Computed values

compound; space group; case; functional; remark; result; expt.
In-doped AlN in the planar-constrained layered hexagonal phase (8.33% overall cation substitution, dopants only in every other (0001) plane); -; fully relaxed Al44In4N48 supercell; r2SCAN meta-GGA; not checked against measurements; "unit-cell edge length a 3.327 angstrom; lattice constant c 4.243 angstrom"; -
AlN in the B4 (wurtzite) structure; -; film orientation (0001), biaxial strain ε = +3%; r2SCAN+rVV10; not checked against measurements; "unit-cell edge length a 3.197 angstrom; lattice constant c 4.882 angstrom"; -
vacancy-compensated Ca-doped wurtzite Al0.75Sc0.25N (Ca on 6.25% of cation sites, vacancies on 2.08% of N sites); -; fully relaxed, single Al33Sc12Ca3N47 SQS; r2SCAN meta-GGA; not checked against measurements; "unit-cell edge length a 3.280 angstrom; lattice constant c 4.980 angstrom"; -
Sc-doped AlN in the planar-constrained layered hexagonal phase (50% overall cation substitution, dopants only in every other (0001) plane); -; fully relaxed Al24Sc24N48 supercell; DFT-LDA; -; "unit-cell edge length a 3.488 angstrom; lattice constant c 4.294 angstrom"; -
perovskite SrTiO3; -; (111) film at +3% biaxial strain, space group Cc, pseudocubic axes a ≤ b ≤ c; GGA-PBEsol; not checked against measurements; "unit-cell edge length a 3.950 angstrom; b-axis length 3.955 angstrom; lattice parameter c 3.955 angstrom; volume per f.u. 61.71 Å3; mean interoctahedral B–X–B bond angle 168.8 °; maximum deviation of the cell angles from 90° 1.7 °"; -
vacancy-compensated Sc-doped Pca2₁ HfO2, Sc on 6.25% of cation sites and vacancies on 1.56% of O sites; -; (111) film, biaxial strain ε = 0%, one quasi-random cation arrangement in a Hf30Sc2O63 cell; r2SCAN+rVV10; not checked against measurements; "unit-cell edge length a 5.221 angstrom; b-axis lattice constant 5.015 angstrom; lattice constant c 5.063 angstrom"; -
zb-AlN:Er with Er on 33.3% of cation sites; -; fully relaxed, single Al32Er16N48 SQS; r2SCAN meta-GGA; not checked against measurements; unit-cell edge length a 4.643 angstrom; -
Gd-doped layered hexagonal Al0.67Sc0.33N (4.17% of cation sites, layers held flat); -; fully relaxed, single Al30Sc16Gd2N48 SQS; DFT-LDA; not checked against measurements; "unit-cell edge length a 3.435 angstrom; lattice constant c 4.290 angstrom"; -
zinc blende GaN with Hf on 12.5% of the cation sites and compensating vacancies on 4.17% of the cation sites; -; stress-free, one quasi-random Ga40Hf6N48 cell; r2SCAN meta-GGA; not checked against measurements; unit-cell edge length a 4.540 angstrom; -
rocksalt-structured AlN with substitutional Dy at a cation fraction of 16.7%; -; fully relaxed, single Al40Dy8N48 SQS; GGA-PBEsol; not checked against measurements; unit-cell edge length a 4.239 angstrom; -
wurtzite Al0.75Sc0.25N co-doped with Zn (4.17% of cation sites) and Zr (4.17% of cation sites); -; fully relaxed, single Al32Sc12Zr2Zn2N48 SQS; r2SCAN+rVV10; not checked against measurements; "unit-cell edge length a 3.250 angstrom; lattice constant c 5.014 angstrom"; -
In-doped layered hexagonal AlN (41.7% of cation sites, layers held flat); -; fully relaxed, single Al28In20N48 SQS; GGA-PBEsol; not checked against measurements; "unit-cell edge length a 3.470 angstrom; lattice constant c 4.564 angstrom"; -
perovskite-structured SrZrO3; -; (001)-oriented film under -1% biaxial strain, space group P21/m, pseudocubic setting with a ≤ b; DFT-LDA; not checked against measurements; "unit-cell edge length a 4.015 angstrom; b-axis length 4.015 angstrom; lattice parameter c 4.088 angstrom; volume per f.u. 65.88 Å3; mean interoctahedral B–X–B bond angle 153.7 °; maximum deviation of the cell angles from 90° 0.5 °"; -
wurtzite GaN with Zn on 16.7% of the cation sites and Si on 16.7% of the cation sites; -; (0001) film at -2% biaxial strain, one quasi-random Ga32Zn8Si8N48 cell; DFT-LDA; not checked against measurements; "unit-cell edge length a 3.061 angstrom; lattice constant c 5.147 angstrom"; -
Zn-doped rocksalt AlN with 6.25% cation substitution and charge-compensating vacancies on 2.08% of the nitrogen sites; -; fully relaxed, single Al45Zn3N47 SQS; r2SCAN meta-GGA; not checked against measurements; unit-cell edge length a 4.059 angstrom; -
wurtzite Al0.75Sc0.25N co-doped with Ca (2.08% of cation sites) and Si (2.08% of cation sites); -; fully relaxed, single Al34Sc12SiCaN48 SQS; HSE06 hybrid DFT; not checked against measurements; "unit-cell edge length a 3.228 angstrom; lattice constant c 5.018 angstrom"; -
anatase-phase TiO2; -; +1% biaxially strained (101) film, C2/m structure, axes as in the parent anatase cell; GGA-PBEsol; not checked against measurements; "unit-cell edge length a 3.745 angstrom; b-axis length 3.807 angstrom; lattice parameter c 9.622 angstrom; volume per f.u. 34.30 Å3; maximum deviation of the cell angles from 90° 0.8 °"; -
rutile TiO2 with 4 Ta for Ti and 1 Ti vacancy in 16 formula units; -; lowest arrangement found, stress-free, space group F222, the ideal rutile cell's axes a ≤ b; DFT-LDA; "not checked against measurements; the rutile cell can't hold a distortion that may lower it"; "unit-cell edge length a 4.612 angstrom; b-axis length 4.612 angstrom; lattice parameter c 2.939 angstrom; volume per f.u. 31.25 Å3; maximum deviation of the cell angles from 90° 0.5 °"; -
Zr-doped zinc-blende GaN (6.25% of cation sites) with 2.08% compensating cation vacancies; -; fully relaxed, single Ga44Zr3N48 SQS; r2SCAN+rVV10; not checked against measurements; unit-cell edge length a 4.521 angstrom; -
perovskite SrTiO3 with 1 Zr for Ti in 4 formula units; -; (110) film at +2% biaxial strain, space group P1, pseudocubic axes a ≤ b; DFT-LDA; "not checked against measurements; for one orientation of the dopants"; "unit-cell edge length a 3.913 angstrom; b-axis length 3.919 angstrom; lattice parameter c 3.986 angstrom; volume per f.u. 61.08 Å3; mean interoctahedral B–X–B bond angle 165.5 °; maximum deviation of the cell angles from 90° 2.1 °"; -
wurtzite GaN with Zn on 8.33% of the cation sites and Zr on 8.33% of the cation sites; -; stress-free, one quasi-random Ga40Zn4Zr4N48 cell; GGA-PBEsol; not checked against measurements; "unit-cell edge length a 3.227 angstrom; lattice constant c 5.202 angstrom"; -
layer-doped Pca21 ZrO2 (La cation fraction 6.25%, adjacent cation planes parallel to the ab plane filled in succession, charge compensated by vacancies on 1.56% of the O sublattice); -; fully relaxed Zr30La2O63 supercell; r2SCAN meta-GGA; not checked against measurements; "unit-cell edge length a 5.300 angstrom; b-axis lattice constant 5.115 angstrom; lattice constant c 5.139 angstrom"; -
bulk fluorite-type CoSi2; -; fully relaxed cell; r2SCAN+rVV10; not checked against measurements; lattice constant a 5.307 Å; -
perovskite SrTiO3 with 6 Hf for Ti in 8 formula units; -; one quasi-random cell, stress-free, space group P21, pseudocubic axes a ≤ b ≤ c; DFT-LDA; not checked against measurements; "unit-cell edge length a 3.991 angstrom; b-axis length 3.995 angstrom; lattice parameter c 3.998 angstrom; volume per f.u. 63.76 Å3; mean interoctahedral B–X–B bond angle 158.6 °; maximum deviation of the cell angles from 90° 0.1 °"; -
anatase TiO2 co-doped with 4 In and 4 Ta on Ti sites per 8 formula units; -; lowest-energy configuration found, relaxed to zero stress, space group P2/c, parent anatase axes with a ≤ b; GGA-PBEsol; not checked against measurements; "unit-cell edge length a 3.960 angstrom; b-axis length 3.960 angstrom; lattice parameter c 10.580 angstrom; volume per f.u. 41.47 Å3; maximum deviation of the cell angles from 90° 0.5 °"; -
rutile TiO2 with 1 Si for Ti in 8 formula units; -; (101) film clamped to the lattice of SnO2, space group P1, the ideal rutile cell's axes; GGA-PBEsol; not checked against measurements; "unit-cell edge length a 4.797 angstrom; b-axis length 4.769 angstrom; lattice parameter c 2.875 angstrom; volume per f.u. 32.82 Å3; maximum deviation of the cell angles from 90° 3.6 °"; -
Sr- and O-deficient SrHfO3 perovskite (1 V_Sr and 1 V_O in 8 formula units); -; Pm-symmetry configuration, lowest in energy of those found, stress σ = 0, pseudocubic directions with c ≥ b ≥ a; r2SCAN+rVV10; not checked against measurements; "unit-cell edge length a 4.070 angstrom; b-axis length 4.075 angstrom; lattice parameter c 4.089 angstrom; volume per f.u. 67.81 Å3; mean interoctahedral B–X–B bond angle 159.9 °; maximum deviation of the cell angles from 90° 0.4 °"; -
rutile TiO2 with 1 Mg for Ti and 1 interstitial Mg in 16 formula units; -; lowest arrangement found, stress-free, space group Cm, the ideal rutile cell's axes a ≤ b; DFT-LDA; "not checked against measurements; the rutile cell can't hold a distortion that may lower it"; "unit-cell edge length a 4.571 angstrom; b-axis length 4.667 angstrom; lattice parameter c 2.916 angstrom; volume per f.u. 31.10 Å3; maximum deviation of the cell angles from 90° 0.9 °"; -
Mg,Mo-codoped polar orthorhombic ZrO2 (Pca2₁) with 3.12% Mg and 3.12% Mo on the cation sites; -; fully relaxed, single Zr30MgMoO64 SQS; DFT-LDA; not checked against measurements; "unit-cell edge length a 5.206 angstrom; b-axis lattice constant 5.006 angstrom; lattice constant c 5.025 angstrom"; -
Sc-doped layered hexagonal AlN (33.3% of cation sites, layers held flat); -; in-plane lattice fixed to that of wurtzite (0001) at +1% biaxial strain, one Al32Sc16N48 special quasirandom structure; GGA-PBEsol; not checked against measurements; "unit-cell edge length a 3.301 angstrom; lattice constant c 4.416 angstrom"; -
tetragonal Pt2Si (diplatinum silicide); I4/mmm, tetragonal; -; GGA-PBEsol; -; "lattice parameter along the a axis 3.930 angstrom; lattice parameter c 5.944 angstrom"; a = 3.948, c = 5.963 Å (diffraction)
perovskite-structured BaZrO3; -; space group I4/mcm, zero stress, pseudocubic axes with a ≤ b ≤ c; r2SCAN+rVV10; its symmetry isn't settled; "unit-cell edge length a 4.192 angstrom; b-axis length 4.192 angstrom; lattice parameter c 4.197 angstrom; volume per f.u. 73.77 Å3"; -